Q: What does DFT-r2SCAN give for orthorhombic Hf3Pd3Cu2AuIn3 (space group No. 44)?
A: The volume is 17.3 Å³ per atom.

Q: What does DFT (LDA) give for rhombohedral Mo2N (space group No. 166) (at p = 8 GPa)?
A: The volume is 11.3 Å³ per atom.
In experiments on Mo2N (I41/amd) at ambient pressure, the volume is 11.76 Å³/atom (diffraction).

Q: What does DFT-HSE06 give for trigonal HgTe (space group No. 154) ((11-20) plane strained biaxially by -2%)?
A: The volume is 32.1 Å³ per atom.
In experiments on unstrained HgTe (F-43m), the volume is 33.70 Å³/atom (diffraction).

Q: What does DFT-HSE06 give for cubic Bi12SnO20 (space group No. 197) (-2.4% strain applied along the [111] axis)?
A: The volume is 16.3 Å³ per atom.